When Y at the In position (Y_In) (11-fold site) in trigonal Pt2In3 [P-3m1, trigonal] (1 in 18) is calculated with rMS-RPBEl, the density of states within about 0.4 eV of the Fermi level is 0.252 states/eV per atom.
Experiment gives CoSe2 (Pa-3) a volume of 16.76 Å³/atom (diffraction). When cubic CoSe2 is calculated with SevenNet-0 (machine-learned potential), the volume is 16.7 Å³ per atom.
We ran SOGGA on a neutral Se self-interstitial (Se_i) in tetragonal Cd3Se2Te [I-4m2, tetragonal] (30-atom cell) and found that its theoretical widest gap near the Fermi level is 0.431 eV and its theoretical gap between filled and empty levels is 0.431 eV.
When a (101)-oriented tetragonal ordered Mg2.5Zn0.5Ag2 surface [P4/mmm, tetragonal] (9.8 Å film) is calculated with HSE06, the theoretical band gap is 0.00 eV.
We ran optB88-vdW on As at the Bi position (As_Bi) in BGO (Bi4Ge3O12) (1 in 8) (remark: doubtful: it includes the strain energy of another functional's geometry) and found that its substitution energy is 0.87 eV.
When Te at the P position (Te_P) (next to 4 Al) in orthorhombic Al3BP2As2 [Pmm2, orthorhombic] (1 in 18) is calculated with HSE06, the theoretical widest gap near the Fermi level is 1.300 eV and the theoretical gap between filled and empty levels is 0.000 eV.
When a (110)-oriented tetragonal Pd3AuZn4 surface [P4/mmm, tetragonal] (10.2 Å film) is calculated with r2SCAN+SOC, the work function is 4.62 eV.
We ran EAM (force field) on Fe6Co5Ni [P-3m1] and found that its bulk modulus is 178 GPa.
When the (100) surface of CaPb4S5 [Immm] (8.3 Å film) is calculated with HSE06, the electron affinity is 2.59 eV.
When In at the Ge position (In_Ge) in triclinic YMnGeO5 [P-1, triclinic] (1 in 4) is calculated with SOGGA11 (remark: doubtful: it includes the strain energy of another functional's geometry), the substitution energy is 1.65 eV.
When tetragonal Ti3NbNi4 [I4mm, tetragonal] is calculated with HSE06, the formation energy is -0.26 eV per atom.
When a (010)-oriented orthorhombic Sc6NiZn5 surface [Cmmm, orthorhombic] (20.8 Å film) is calculated with HSE06 (remark: doubtful: it includes the strain energy of another functional's geometry), the surface energy is 1.46 J/m².
We ran PBEsol+DMFT on Fe at the Cu position (Fe_Cu) in tetragonal MoCuAl4 [P4/mmm, tetragonal] (1 in 4) and found that its largest lasting moment of a d shell in the paramagnet is 1.457 μB and its largest instantaneous moment of a d shell is 1.981 μB.
When Mn at the Cu position (Mn_Cu) in tetragonal Mg4AuCu [I422, tetragonal] (1 in 4) is calculated with r2SCAN+rVV10 (remark: doubtful), the net spin moment of the cell is 3.645 μB.
When a neutral Al self-interstitial (Al_i) in monoclinic CaAu8Al4 [C2/m, monoclinic] (26-atom cell) is calculated with r2SCAN+SOC, the density of states within about 0.4 eV of the Fermi level is 0.285 states/eV per atom.
We ran r2SCAN+D3(BJ) on a neutral S-site vacancy (V_S) (next to 3 Ti) in monoclinic ordered Hf0.5Ti0.5S2 [P21/m, monoclinic] (36-atom cell) and found that its theoretical widest gap near the Fermi level is 0.633 eV and its theoretical gap between filled and empty levels is 0.000 eV.